Computed values

| Formula | Symmetry | Case | Method | Remark | top zone-centre optical mode [cm^-1] | measured |
|---|---|---|---|---|---|---|
| CuRhScZr | F-43m | +2.25% biaxial strain in the (001) plane, other dimensions held | PET-OMAD-S (machine-learned potential) | without LO-TO splitting | 226 | - |
| YNiB2 | Amm2 | at 2 GPa | r2SCAN | without LO-TO splitting | 1033 | - |
| Br4NaTl3 | Cmmm | +3% uniaxial strain along [010] | r2SCAN | without LO-TO splitting | 117 | - |
| LaScGa2 | P4/mmm | +1% uniaxial strain along [001], other dimensions held | r2SCAN | without LO-TO splitting | 199 | - |
| ordered AlAs0.25Sb0.75 | I-42m | - | r2SCAN | without LO-TO splitting | 354 | - |
| C4HfMo2Si | P3m1 | - | PBEsol | without LO-TO splitting | 756 | - |
| In3AlBi4 | Pm | - | PBEsol | without LO-TO splitting | 264 | - |
| BeCdGeS3O | P1 | +2% biaxial strain in the (010) plane, other dimensions held | r2SCAN | without LO-TO splitting | 779 | - |
| GaPPd2Sr | I4mm | - | HSE06 | without LO-TO splitting | 264 | - |
| S4Se2Ti2Zr | P3m1 | - | r2SCAN+D3(BJ) | without LO-TO splitting | 363 | - |
| Ti3Cr2 | R-3m | on the lattice of Ti3Mo2 | SevenNet-0 (machine-learned potential) | without LO-TO splitting | 184 | - |
| Hg3HfTi2N6 | C2/m | - | PET-OMat-S (machine-learned potential) | without LO-TO splitting | 694 | - |
| rock-salt GaN | Fm-3m | -3% biaxial strain in the (111) plane | PET-OMat-S+D3(BJ) (machine-learned potential) | without LO-TO splitting | 294 | unstrained GaN (F-43m): highest zone-centre phonon 552 cm⁻¹ |
| CCaNZn | P4/nmm | - | PBEsol | without LO-TO splitting | 1254 | - |
| N2NaTa | I-42d | - | PBEsol | doubtful; without LO-TO splitting | 972 | - |
| InLaZn3 | I4mm | - | PBEsol | without LO-TO splitting | 195 | - |
| Na2TlInBr4 | P2/m | +3% uniaxial strain along [100], other dimensions held | PBEsol | without LO-TO splitting | 143 | - |
| Sb3Se2 | R-3m | -3.6% biaxial strain in the (0001) plane, other dimensions held | LDA | without LO-TO splitting | 190 | - |
| AlCaZn2 | R-3m | - | PBEsol | without LO-TO splitting | 304 | - |
| Au4HfMn | C2/m | +1.5% shear strain between [010] and [100] | PET-OMat-S (machine-learned potential) | without LO-TO splitting | 178 | - |
| Mg3SSe2 | Immm | - | r2SCAN | without LO-TO splitting | 260 | - |
| stibnite-type Bi2S3 | - | +3.6% shear strain between [010] and [100] | PET-OMat-S+D3(BJ) (machine-learned potential) | without LO-TO splitting | 296 | - |
| PtSr2Zn | R3m | - | MACE-MPA-0 (machine-learned potential) | without LO-TO splitting | 178 | - |
| Ge3La2Ni4Zn | P-4m2 | - | PBEsol | without LO-TO splitting | 238 | - |